## TaPd7 (Fm-3m)
GFN1-xTB (tight binding) results
longitudinal speed of sound in a polycrystal: 4.368 km/s
transverse speed of sound in a polycrystal: 2.095 km/s
elastic Debye temperature: 283.1 K

## full-Heusler HfNi2Sn (Fm-3m, #225)
CHGNet 0.3.0 (machine-learned potential) results
longitudinal speed of sound in a polycrystal: 3.724 km/s
transverse speed of sound in a polycrystal: 0.916 km/s
elastic Debye temperature: 125.0 K
expt.: Debye temperature 280 K (Heusler)

## palladium monotelluride (PdTe) (F-43m, #216)
PBEsol results
longitudinal speed of sound in a polycrystal: 3.353 km/s
transverse speed of sound in a polycrystal: 0.470 km/s
elastic Debye temperature: 53.86 K
expt.: PdTe (NiAs-type hexagonal, P63/mmc): Debye temperature 213 K (single crystal, calorimetric, low-temperature specific heat)

## W6SnPb (Pm-3, #200)
MACE-MPA-0 (machine-learned potential) results
longitudinal speed of sound in a polycrystal: 4.673 km/s
transverse speed of sound in a polycrystal: 1.991 km/s
elastic Debye temperature: 260.7 K

## V3IrN (Pm-3m, #221)
MACE-MPA-0 (machine-learned potential) results
longitudinal speed of sound in a polycrystal: 5.884 km/s
transverse speed of sound in a polycrystal: 2.994 km/s
elastic Debye temperature: 435.4 K

## Mn4Se3S (P-43m), on the lattice of Mg4Se3S
SevenNet-0 (machine-learned potential) results
longitudinal speed of sound in a polycrystal: 4.345 km/s
transverse speed of sound in a polycrystal: 1.976 km/s
elastic Debye temperature: 223.8 K

## Gd3FeIn (Pm-3m, #221)
PET-OMat-S (machine-learned potential) results
longitudinal speed of sound in a polycrystal: 2.623 km/s
transverse speed of sound in a polycrystal: 1.236 km/s
elastic Debye temperature: 137.1 K

## NbMnFeGa (P-43m)
MACE-MPA-0 (machine-learned potential) results
longitudinal speed of sound in a polycrystal: 6.078 km/s
transverse speed of sound in a polycrystal: 3.324 km/s
elastic Debye temperature: 461.4 K

## Au2Ge (Fm-3m, #225), lattice fixed to that of Au2Si
PET-OMat-S (machine-learned potential) results
longitudinal speed of sound in a polycrystal: 3.695 km/s
transverse speed of sound in a polycrystal: 1.526 km/s
elastic Debye temperature: 194.5 K

## Fe4Pt3Ni (Pmmm, #47)
r2SCAN results
longitudinal speed of sound in a polycrystal: 4.889 km/s
transverse speed of sound in a polycrystal: 2.518 km/s
elastic Debye temperature: 354.5 K

## KMgCl3 (Pm-3m)
SevenNet-l3i5 (machine-learned potential) results
longitudinal speed of sound in a polycrystal: 4.908 km/s
transverse speed of sound in a polycrystal: 2.747 km/s
elastic Debye temperature: 309.9 K

## NbFeNi (Pma2)
PBEsol results
longitudinal speed of sound in a polycrystal: 6.303 km/s
transverse speed of sound in a polycrystal: 3.318 km/s
elastic Debye temperature: 476.2 K

## CoPd4In (Cmmm, #65)
r2SCAN results
longitudinal speed of sound in a polycrystal: 4.564 km/s
transverse speed of sound in a polycrystal: 2.142 km/s
elastic Debye temperature: 290.0 K

## ordered Ga0.25Al0.75Sb0.25P0.25As0.5 (Imm2, #44), Imm2 ordering, 100% unlike pairs
PET-MAD-S 1.6+D3(BJ) (machine-learned potential) results
longitudinal speed of sound in a polycrystal: 5.411 km/s
transverse speed of sound in a polycrystal: 3.097 km/s
elastic Debye temperature: 358.0 K

## HfSTe (F-43m, #216)
PBEsol results
longitudinal speed of sound in a polycrystal: 3.045 km/s
transverse speed of sound in a polycrystal: 1.662 km/s
elastic Debye temperature: 184.6 K

## double perovskite Ba2CdWO6
SevenNet-l3i5 (machine-learned potential) results
longitudinal speed of sound in a polycrystal: 5.004 km/s
transverse speed of sound in a polycrystal: 2.578 km/s
elastic Debye temperature: 345.9 K

## NbMnNiAl (F-43m, #216)
MACE-MPA-0 (machine-learned potential) results
longitudinal speed of sound in a polycrystal: 5.626 km/s
transverse speed of sound in a polycrystal: 2.884 km/s
elastic Debye temperature: 403.9 K

## Cr3Mo5 (Im-3m, #229)
SevenNet-l3i5 (machine-learned potential) results
longitudinal speed of sound in a polycrystal: 5.602 km/s
transverse speed of sound in a polycrystal: 2.192 km/s
elastic Debye temperature: 304.7 K

## plutonium arsenide (PuAs) (Fm-3m, #225)
MACE-MPA-0 (machine-learned potential) results
longitudinal speed of sound in a polycrystal: 3.561 km/s
transverse speed of sound in a polycrystal: 2.094 km/s
elastic Debye temperature: 235.8 K

## ZrSb (P213)
PET-OMat-S (machine-learned potential) results
longitudinal speed of sound in a polycrystal: 4.670 km/s
transverse speed of sound in a polycrystal: 2.550 km/s
elastic Debye temperature: 298.0 K

## Mg2GdCu (I4/mmm, #139)
HSE06 results
longitudinal speed of sound in a polycrystal: 3.540 km/s
transverse speed of sound in a polycrystal: 1.697 km/s
elastic Debye temperature: 205.0 K

## LaN2 (Fm-3m, #225)
PET-OMat-S (machine-learned potential) results
remark: doubtful: the cell is unstable against strain in DFT
longitudinal speed of sound in a polycrystal: 5.369 km/s
transverse speed of sound in a polycrystal: 2.983 km/s
elastic Debye temperature: 384.1 K

## IrGa2 (Fm-3m, #225)
PET-MAD-S 1.6 (machine-learned potential) results
longitudinal speed of sound in a polycrystal: 4.024 km/s
transverse speed of sound in a polycrystal: 1.515 km/s
elastic Debye temperature: 198.3 K

## Pt2CuAl (Cmmm, #65)
HSE06 results
longitudinal speed of sound in a polycrystal: 4.685 km/s
transverse speed of sound in a polycrystal: 2.390 km/s
elastic Debye temperature: 332.2 K